Computed values

Experimentally, unstrained CdF2 (Fm-3m) has a band gap of 8.0 eV (approximate). Within r2SCAN+rVV10, tetragonal CdF2 (I4/mmm) ((001) biaxial strain, ε_∥ = -1.2%) is found to have a calculated widest gap near the Fermi level of 3.716 eV and a calculated gap between filled and empty levels of 3.716 eV. monoclinic In2Ga3AlN6 (Pm) was studied in DFT-r2SCAN, where its calculated widest gap near the Fermi level equals 0.904 eV and its calculated gap between filled and empty levels equals 0.904 eV. Within DFT-PBE, a Cd_Li center in cubic LiAg3I4 (P-43m) (1/4 substitution) (remark: doubtful: the moment doesn't fit the electron count, so bands are partly filled on this k-mesh) is found to have a calculated widest gap near the Fermi level of 1.419 eV and a calculated gap between filled and empty levels of 0.000 eV. As measured, W0.75Mo0.25S2 (alloy, P63/mmc) has an optical gap of 1.9 eV (1 layer, reflectance contrast at room temperature). A Nb_W center (site 2 of 3) in orthorhombic ordered W0.75Mo0.25S2 (Pmm2) (1/6 substitution) was studied in r2SCAN+rVV10, where its calculated widest gap near the Fermi level equals 0.538 eV and its calculated gap between filled and empty levels equals 0.000 eV. A P_O center (site 1 of 2) in orthorhombic ordered Ge0.5Si0.5O2 (C2221) (1/16 substitution) was studied in PBE0@PBE, where its calculated widest gap near the Fermi level equals 3.397 eV, its calculated gap between filled and empty levels equals 3.397 eV, its net spin moment of the cell equals 1 μB and its largest spin moment on one atom equals 0.319 μB. In experiments on BaSnO3 (Pm-3m), the band gap is 2.99 eV (cubic perovskite, single crystal, 298 K, indirect, melt-grown, undoped, optical absorption). Within HSE06@PBE, cubic BaSnO3 (Pm-3m) is found to have a calculated widest gap near the Fermi level of 2.508 eV and a calculated gap between filled and empty levels of 2.508 eV. Within HSE06@PBE, Sn3SiO8 (R-3) is found to have a calculated widest gap near the Fermi level of 2.989 eV and a calculated gap between filled and empty levels of 2.989 eV. An Al_In× center in hexagonal ordered InGa0.5Al0.5O3 (P-6m2) (30-atom simulation cell) was studied in HSE06@PBE, where its calculated widest gap near the Fermi level equals 3.373 eV and its calculated gap between filled and empty levels equals 3.373 eV. Within DFT-HSE06, Mg6S3SeTe2 (Pmm2) is found to have a calculated widest gap near the Fermi level of 2.788 eV and a calculated gap between filled and empty levels of 2.788 eV. When undoped InGaO3 (β-Ga2O3 type, C2/m) is measured, the band gap is 3.3 eV (approximate). Within DFT-PBE, a Li_i× center in β-InGaO3 (30-atom simulation cell) is found to have a calculated widest gap near the Fermi level of 1.406 eV and a calculated gap between filled and empty levels of 0.000 eV. Within DFT-PBEsol, monoclinic HgZnSeSO8 (Pm) is found to have a calculated widest gap near the Fermi level of 1.733 eV and a calculated gap between filled and empty levels of 1.733 eV. rhombohedral ordered AlSe0.5S0.5 (R3m) was studied in HSE06@PBE, where its calculated widest gap near the Fermi level equals 1.986 eV and its calculated gap between filled and empty levels equals 1.986 eV. Within HSE06+D3(BJ)-ATM, monoclinic BiSb3SeTe5 (Cm) is found to have a calculated widest gap near the Fermi level of 0.362 eV and a calculated gap between filled and empty levels of 0.362 eV. Experimentally, Cd0.5Zn0.5S0.5Se0.5 (wurtzite, P63mc) has a band gap of 2.45 eV (film, 300 K, optical transmission). An In_Zn center (site 3 of 3) in trigonal ordered Cd0.5Zn0.5S0.5Se0.5 (P3m1) (1/9 substitution) was studied in DFT-HSE06, where its calculated widest gap near the Fermi level equals 0.856 eV and its calculated gap between filled and empty levels equals 0.000 eV. Within PBEsol0, rhombohedral Pb3MgSe2Te2 (R-3m) is found to have a calculated widest gap near the Fermi level of 1.292 eV and a calculated gap between filled and empty levels of 1.292 eV. Within DFT-PBE, a P_S center in orthorhombic MgBe4SSe4 (Imm2) (1/5 substitution) is found to have a calculated widest gap near the Fermi level of 2.177 eV and a calculated gap between filled and empty levels of 0.302 eV.